DFT results

CaHg<sub>2</sub>B<sub>6</sub>O<sub>12</sub> (P-1, no. 2) by HSE06 → atomic volume 12.4 Å3/atom
Mn(OH)Br (P6<sub>3</sub>mc, no. 186) by r²SCAN+rVV10 → atomic volume 14.4 Å3/atom
Ba<sub>3</sub>SrTa<sub>2</sub>O<sub>9</sub> (P-3m1, no. 164) by r²SCAN+rVV10 → atomic volume 15.3 Å3/atom [lab value: Ba3SrTa2O9 (P63/mmc): volume = 16.34 Å³/atom (diffraction)]
Cu<sub>2</sub>Ni<sub>4</sub>Si<sub>3</sub>S<sub>9</sub> (Imm2, no. 44) by PBEsol → atomic volume 16.2 Å3/atom
Zr<sub>2</sub>PSe<sub>2</sub> (R-3m, no. 166) by r²SCAN+rVV10 → atomic volume 22.4 Å3/atom
ordered PdSb<sub>0.5</sub>As<sub>0.5</sub> (P-6m2, no. 187) by PBEsol → atomic volume 18.7 Å3/atom
MgAgZn (Imma, no. 74) by r²SCAN → atomic volume 17.4 Å3/atom
TiTaCAs (P-3m1, no. 164) by r²SCAN → atomic volume 13.7 Å3/atom
Cs<sub>2</sub>SF<sub>6</sub> (R3m, no. 160) by r²SCAN+rVV10 → atomic volume 19.5 Å3/atom
LaIr<sub>4</sub>Sn<sub>3</sub>As<sub>9</sub> (R3, no. 146) by r²SCAN+rVV10 → atomic volume 19.7 Å3/atom
Re<sub>4</sub>Os<sub>2</sub>PdC (P-6m2, no. 187) by r²SCAN → atomic volume 13.3 Å3/atom
delafossite LaCuO<sub>2</sub> by r²SCAN → atomic volume 18.2 Å3/atom [lab value: volume = 18.10 Å³/atom (diffraction)]
K2NiF4-type dicalcium germanate by HSE06 → atomic volume 11.6 Å3/atom [lab value: Ca2GeO4 (Pnma): volume = 14.46 Å³/atom (295 K, diffraction)]
SbF3 (P21/m) by r²SCAN+D3 → atomic volume 15.6 Å3/atom [lab value: SbF3 (Ama2): volume = 16.76 Å³/atom (diffraction)]
Li<sub>4</sub>TiGeO<sub>6</sub> (Cm, no. 8) by r²SCAN → atomic volume 10.8 Å3/atom
Ba2CdWO6 (P-3m1, trigonal) by HSE06 → atomic volume 17.2 Å3/atom
K2Mg(CO3)2 (R-3m) by r²SCAN → atomic volume 12.0 Å3/atom
tantalum disulphide (TaS<sub>2</sub>) (P6<sub>3</sub>/mmc, no. 194) by r²SCAN → atomic volume 20.5 Å3/atom [lab value: volume = 19.18 Å³/atom (diffraction)]
HfSeS<sub>2</sub> (P2<sub>1</sub>/m, no. 11) by r²SCAN+D4 → atomic volume 21.5 Å3/atom
LiHgB<sub>3</sub>O<sub>6</sub> (C2/m, no. 12) by HSE06 → atomic volume 14.5 Å3/atom
CsTaMoO<sub>6</sub> (Cc, no. 9) by r²SCAN → atomic volume 15.8 Å3/atom
Na<sub>2</sub>Li<sub>4</sub>S<sub>3</sub> (I4/mmm, no. 139) by r²SCAN+rVV10 → atomic volume 16.6 Å3/atom
MoTeO5 (P21) by r²SCAN+rVV10 → atomic volume 14.6 Å3/atom
K<sub>2</sub>Nb<sub>2</sub>Si<sub>3</sub>O<sub>12</sub> (P2<sub>1</sub>3, no. 198) by r²SCAN → atomic volume 13.8 Å3/atom